Simulation summary

[DFT (PBEsol)] TaTi3Si4 [Pmmm], +3% axial strain along [100] at fixed cross-section: average nearest-neighbor distance = 2.624 Å, distance from silicon to the closest atom in its first coordination shell = 2.607 Å, maximum first-shell Si–neighbour separation r_max = 2.889 Å
[PET-OMat-S (machine-learned potential)] LuYOsMg [F-43m], uniaxial strain ∥ [110]: +1.6%: mean atomic volume = 21.6 Å³ per atom
[DFT (PBEsol)] ordered NiSi0.25Ge0.75 [Pm], uniaxial strain ∥ [001]: -1%: electronic density of states near the Fermi level (within about 0.2 eV) = 0.279 states/eV per atom, energy difference ΔE with respect to the unstrained lattice = 0.557 meV per atom, uniaxial stress σ (positive in tension) = -1.213 GPa
[DFT (PBE)] Ge2SnTiO6 [Amm2]: mean atomic volume = 13.4 Å³ per atom
[r²SCANh] CuAu-ordered In0.5Ga0.5Sb: computed bandgap = 0.59 eV; vs lab value: In0.5Ga0.5Sb (alloy, F-43m): band gap 0.34 eV
[DFT (PBEsol)] PbSi2N4 [P2_1/m]: elastic Debye temperature θD = 407.4 K
[DFT (PBE)] Ni5Ga4Ge [Cmcm]: formation energy per atom = -0.37 eV/atom
[DFT (PBE)] SnPbGa2P2As2 [Cm]: electronic density of states near the Fermi level (within about 0.4 eV) = 0.334 states/eV per atom
[PET-OMAD-S (machine-learned potential)] CsCu2Br3 [Cmcm], +0.5% uniaxial strain along [010]: mean atomic volume = 27.9 Å³ per atom; vs lab value: unstrained CsCu2Br3 (Cmcm): volume 29.52 Å³/atom (diffraction)
[PW91] AlNbO4 [P2_1/c]: mean atomic volume = 9.6 Å³ per atom
[DFT (PBE)] WGeSi [I4mm]: mean atomic volume = 14.6 Å³ per atom
[DFT (PBEsol)] LaVO3 [Pnma]: mean atomic volume = 11.7 Å³ per atom; vs lab value: volume 12.08 Å³/atom (diffraction)
[DFT (PBE)] ordered Ge2.5Sn0.5N4 [Pm]: conduction-band effective mass = 0.20 mₑ
[GFN1-xTB (tight binding)] W2MoS6 [Cm], -1.2% (001) biaxial strain: computed bandgap = 1.56 eV
[DFT (PBEsol)] TiNb2TaC4 [P2/m]: electronic density of states near the Fermi level (within about 0.2 eV) = 0.340 states/eV per atom, GH = 218.0 GPa, Hill-averaged Young's modulus = 530.9 GPa, Poisson's ratio νH in the Hill approximation = 0.218, polycrystalline longitudinal elastic wave velocity vl = 8.216 km s⁻¹, transverse acoustic velocity vT in polycrystalline form = 4.936 km s⁻¹
[DFT (PBEsol)] ZrTiCo2P2 [P-4m2] (remark: doubtful): conduction-band effective mass = 1.90 mₑ
[DFT (r2SCAN)] SnPbSi2Ge4 [I-4], +1% (001) biaxial strain: (001) out-of-plane strain = -0.837 %
[SevenNet-l3i5 (machine-learned potential)] Hf2TiSnO8 [Immm], uniaxial strain ∥ [010]: -0.75%: energy difference ΔE with respect to the unstrained lattice = 0.694 meV per atom, uniaxial stress σ (positive in tension) = -2.411 GPa
[DFT (PBE)] Co4Ge7Si [C2], -0.75% uniaxial strain along [100]: maximum first-shell Si–neighbour separation r_max = 2.416 Å, average lateral strain = 0.198 %
[AM05] ZnNi2O4 [Fd-3m], spins ferromagnetic: electronic density of states near the Fermi level (within about 0.4 eV) = 0.570 states/eV per atom, spin polarization ratio near the Fermi energy = 72.81 %, largest local spin magnetic moment μ_spin = 0.733 μ_B
[LAK] CdO [F-43m], +1.5% biaxial strain in the (001) plane: half-trace of the in-plane stress tensor (compression negative) = 0.662 GPa
[DFT (PBE)] La2Pd3IrSi4 [P4mm]: density ρ = 8.129 g/cm³, average nearest-neighbor distance = 2.617 Å, unit-cell parameter a = 4.313 Å, lattice parameter c = 9.902 Å, avg. 1NN shell distance (Si site) = 2.488 Å
[DFT (PBE)] Ni2In-type Co2Ge: unit-cell parameter a = 4.000 Å, lattice parameter c = 5.006 Å, density ρ = 9.121 g/cm³, average nearest-neighbor distance = 2.374 Å, distance from cobalt to the closest atom in its first coordination shell = 2.309 Å, maximum first-shell Co–neighbour separation r_max = 2.627 Å; vs lab value: a = 3.92, c = 5 Å (NiAs type), density 8.91 g/cm³ (hexagonal, theoretical)
[DFT (PBE)] Ga5AlN6 [P31m]: computed bandgap = 2.40 eV
[DFT (PBEsol)] CaCdSnH2 [P3m1], in the unit cell of SrCdSnH2: average nearest-neighbor distance = 2.035 Å, mean Ca-site bond distance (CN = 6) = 2.754 Å
[PET-MAD-S 1.6 (machine-learned potential)] tetragonal PtS, +1.5% (001) biaxial strain: mean atomic volume = 19.0 Å³ per atom; vs lab value: unstrained PtS (P42/mmc): volume 18.36 Å³/atom (diffraction)
[DFT (PBEsol)] ordered Sc0.25Ga0.75N [Pm-3m], +1.5% (110) biaxial strain, out-of-plane dimension fixed: average nearest-neighbor distance = 2.170 Å, distance from scandium to the closest atom in its first coordination shell = 2.170 Å, maximum first-shell Sc–neighbour separation r_max = 2.186 Å
[PET-OMAD-S (machine-learned potential)] ordered Si0.5Ge0.4Sn0.1 [R3m], -1.6% (0001) biaxial strain: mean atomic volume = 21.8 Å³ per atom
[WC] LaAgV2O6 [P4/mmm], at 8 GPa: electronic density of states near the Fermi level (within about 0.2 eV) = 0.350 states/eV per atom, spin polarization ratio near the Fermi energy = 13.96 %, largest local spin magnetic moment μ_spin = 0.507 μ_B
[DFT (PBEsol)] AlPO4 [I-4], +1% biaxial strain in the (001) plane: static k value = 3.8; vs lab value: unstrained AlPO4 (phase not stated): static permittivity 3 (microwave dielectric ceramic)
[AM05+SOC] AuCuSn2 [P-3m1], uniaxial strain ∥ [0001]: +3.6%: electronic density of states near the Fermi level (within about 0.2 eV) = 0.330 states/eV per atom, Fermi-surface average of vF = 11.05 10⁵ m/s
[DFT (PBE)] B4 MgO, in the unit cell of ZnO: computed bandgap = 3.70 eV; vs lab value: unstrained MgO (magnesia, Fm-3m): band gap 7.8 eV